PBEsol+D3(BJ) predicts that the (100) surface of CrB-type YGe [Cmcm] (4.2 Å film) has a density of electronic states g(E) within roughly 0.2 eV on either side of the Fermi level of 0.638 states/eV per atom.
hybrid DFT (HSE06) predicts that Ca$_{5}$Ag$_{4}$Zn(101) [No. 123] (7.2 Å film) has a density of electronic states g(E) within roughly 0.2 eV on either side of the Fermi level of 0.473 states/eV per atom.
DFT (r2SCAN) predicts that ErCuAl [No. 189] has a density of electronic states g(E) within roughly 0.2 eV on either side of the Fermi level of 0.779 states/eV per atom, a spin polarization near the Fermi level of -32.62 % and a largest local spin magnetic moment μ$_{spin}$ of 2.860 μ_B. When it is measured, the ordered moment is 6.7 μB (for Er, neutron diffraction).
MS-B86bl predicts that the (100) surface of SrRh2SiAs [I4mm] (4.1 Å film) (remark: doubtful) has a density of electronic states g(E) within roughly 0.2 eV on either side of the Fermi level of 0.500 states/eV per atom.
DFT (r2SCAN) gives Mg$_{2}$RhNiSb$_{2}$(010) [No. 72] (6.2 Å film) a density of electronic states g(E) within roughly 0.2 eV on either side of the Fermi level of 0.854 states/eV per atom.
optB88-vdW gives RuRh$_{4}$Al$_{5}$(110) [No. 123] (6.3 Å film) a density of electronic states g(E) within roughly 0.2 eV on either side of the Fermi level of 0.549 states/eV per atom.
DFT (LDA) gives the (110) surface of Y5InAl4 [P4/mmm] (10.1 Å film) a density of electronic states g(E) within roughly 0.2 eV on either side of the Fermi level of 0.611 states/eV per atom.
hybrid DFT (HSE06) predicts that Mg2NiCu [Fm-3m] has a density of electronic states g(E) within roughly 0.2 eV on either side of the Fermi level of 0.317 states/eV per atom and a mean magnitude of the group velocity on the Fermi surface of 10.61 10⁵ m/s.
rMS-RPBEl predicts that TiAlN [No. 119] has a density of electronic states g(E) within roughly 0.2 eV on either side of the Fermi level of 0.605 states/eV per atom.
DFT (r2SCAN) gives MnPt$_{7}$Si$_{2}$(100) [No. 139] (5.9 Å film) (remark: not the ground state) a density of electronic states g(E) within roughly 0.2 eV on either side of the Fermi level of 0.539 states/eV per atom, a spin polarization near the Fermi level of 1.06 % and a largest local spin magnetic moment μ$_{spin}$ of 4.384 μ_B.
r2SCAN+SOC gives YAlC [No. 63] a density of electronic states g(E) within roughly 0.2 eV on either side of the Fermi level of 0.122 states/eV per atom.
hybrid DFT (HSE06) predicts that the (10-10) surface of La2Pd6Al [P-3m1] (19.8 Å film) has a density of electronic states g(E) within roughly 0.2 eV on either side of the Fermi level of 0.285 states/eV per atom.
DFT (r2SCAN) gives a (10$\bar{1}$0)-oriented slab of Mg$_{3}$Y$_{3}$Ir$_{2}$Au (about 13 Å thick (on the ordered crystal's own axes)) a density of electronic states g(E) within roughly 0.2 eV on either side of the Fermi level of 0.602 states/eV per atom.
DFT-PBEsol predicts that Ru$_{4}$Co(10$\bar{1}$1) [No. 166] (9.1 Å film) has a density of electronic states g(E) within roughly 0.2 eV on either side of the Fermi level of 1.432 states/eV per atom, a spin polarization near the Fermi level of -3.48 % and a largest local spin magnetic moment μ$_{spin}$ of 1.403 μ_B.
DFT-PBEsol predicts that a (001)-oriented slab of Pd$_{3}$AuSn (about 9 Å thick (on the ordered crystal's own axes), with In for the outermost Sn) has a density of electronic states g(E) within roughly 0.2 eV on either side of the Fermi level of 0.421 states/eV per atom.
DFT (r2SCAN) predicts that ordered Hf$_{0.5}$Ti$_{0.5}$Ni(010) [No. 11] (7.9 Å film) has a density of electronic states g(E) within roughly 0.2 eV on either side of the Fermi level of 0.829 states/eV per atom.